1. MgCa3O4 (space group P-43m), on the lattice of MgCd3O4: HSE06 (remark: without LO-TO splitting) highest-frequency Γ mode without LO–TO splitting 522 cm⁻¹
2. orthorhombic AlB3P2Sb2 (space group Cmm2, #35), at 6 GPa: PET-MAD-S 1.6 (machine-learned potential) volume per atom 16.0 Å³/atom
3. monoclinic Ti2BiNaO6 (space group C2/m, #12): MACE-MPA-0 (machine-learned potential) E_form -2.57 eV/atom
4. cubic AlAg4Sc (space group F-43m, #216): SCAN (remark: doubtful: it includes the strain energy of another functional's geometry) E_form -0.10 eV/atom
5. tetragonal Ni3RuY4 (space group P4/mmm, #123): r2SCAN-L E_form -0.38 eV/atom
6. LaAlTa2O8 (space group Imm2): r2SCAN+D3(BJ) E_form -3.19 eV/atom
7. hexagonal Zn2Ag3La (space group P6/mmm, #191): PBEsol (remark: without LO-TO splitting) highest-frequency Γ mode without LO–TO splitting 205 cm⁻¹
8. tetragonal Ga2AgZr (space group P4/mmm, #123), +1.5% biaxial strain in the (001) plane: HSE06 theoretical band gap 0.00 eV
9. ScAlB2N4 (space group Pm): AM05 direction-averaged hole mass mh (harmonic mean) 1.295 mₑ
10. SrZrN2 (space group R-3m): evGW0@r2SCAN theoretical direct gap Eg,dir 1.403 eV
11. monoclinic IrCdRbI4Cl2 (space group C2, #5): HSE06 I–neighbour distance averaged over the 2 closest atoms 2.813 Å
12. monoclinic BiGa3Se4Te2 (space group Cm, #8), on the lattice of BiSb3Se4Te2: vdW-DF2 (remark: doubtful: the gap is so narrow that the bands may be crossed or inverted) theoretical direct gap Eg,dir 0.103 eV
13. monoclinic SnHfS3Se (space group Pm, #6): r2SCAN+D3(BJ) (remark: doubtful: the gap is so narrow that the bands may be inverted) direction-averaged hole mass mh (harmonic mean) 0.965 mₑ
14. Ni4Au (space group R-3m), at 6 GPa: r²SCAN min. optical phonon freq. at Γ (imag. as negative) 58.35 cm⁻¹
15. monoclinic WNbTa4 (space group C2/m, #12): rev-vdW-DF2 volume per atom 17.6 Å³/atom
16. cubic Zn2CuZr (space group F-43m, #216): r²SCAN mass per unit volume 7.800 g cm⁻³, mean distance to the closest neighbouring atom 2.703 Å, lattice parameter along the a axis 6.242 Å, mean bond length between the Cu site and its 8 nearest neighbours 2.703 Å
17. monoclinic ScInGe2O7 (space group C2, #5): r2SCAN50 theoretical band gap 8.28 eV
18. orthorhombic GeO2 (space group Pna2_1, #33): r2SCAN+rVV10 volume per atom 14.7 Å³/atom; vs experiment: GeO2 (P42/mnm): volume 9.26 Å³/atom (diffraction)
19. orthorhombic Ga5Hf (space group Cmmm, #65): LAK theoretical band gap 0.00 eV
20. tetragonal AlIn2La (space group P4/mmm, #123): optB88-vdW (remark: without LO-TO splitting) highest-frequency Γ mode without LO–TO splitting 188 cm⁻¹
21. orthorhombic PbPtSeTe (space group Amm2, #38): optB88-vdW (remark: doubtful: it includes the strain energy of another functional's geometry) E_form -0.20 eV/atom
22. monoclinic InFrS2 (space group C2/c, #15): HSE06+BSE BSE refractive index at 589 nm 2.228
23. tetragonal ZnRb2GeTe4 (space group I-42m, #121): PBEsol direction-averaged hole mass mh (harmonic mean) 0.642 mₑ, arithmetic mean of the Voigt and Reuss shear moduli 9.64 GPa, VRH Young's modulus 24.78 GPa, C11 32.51 GPa, C12 12.65 GPa
24. rhombohedral GaAl (space group R-3m, #166): PBEsol in-plane ρ0 × λ (⊥ c) 5.185 10⁻¹⁶ Ω m²
25. tetragonal VNa2KSe4 (space group I-42m, #121): HSE06 E_form -1.06 eV/atom
26. LaPd4Zn (space group F-43m): N12 E_form -0.60 eV/atom
27. L12 Rh3Ta, +1.2% uniaxial strain along [001]: HSE06 density of electronic states g(E) within roughly 0.2 eV on either side of the Fermi level 0.338 states/eV per atom, Fermi-surface average of vF 6.941 10⁵ m/s, energy difference ΔE with respect to the unstrained lattice 2.264 meV atom⁻¹, tension-positive uniaxial stress 4.135 GPa
28. tetragonal AlZnZr2 (space group I4/mmm, #139): AM05 (remark: without LO-TO splitting) highest-frequency Γ mode without LO–TO splitting 322 cm⁻¹
29. tetragonal IrCa2H5 (space group I4mm, #107): PBEsol E_form -0.68 eV/atom
30. tetragonal CdZn2BeTe4 (space group P-42m, #111): PBEsol C13 39.42 GPa, C33 69.14 GPa, C44 30.09 GPa, Poisson's ratio from the Hill-averaged bulk and shear moduli 0.300, longitudinal wave speed cL in a polycrystal 3.763 km/s, shear sound speed (polycrystalline) 2.012 km/s
31. monoclinic Au2P2Se3O (space group Cm, #8): HSE06+D3(BJ) min. optical phonon freq. at Γ (imag. as negative) 51.32 cm⁻¹
32. monoclinic Ag2CaSiSTe3 (space group Cm, #8): BEEF-vdW volume per atom 31.0 Å³/atom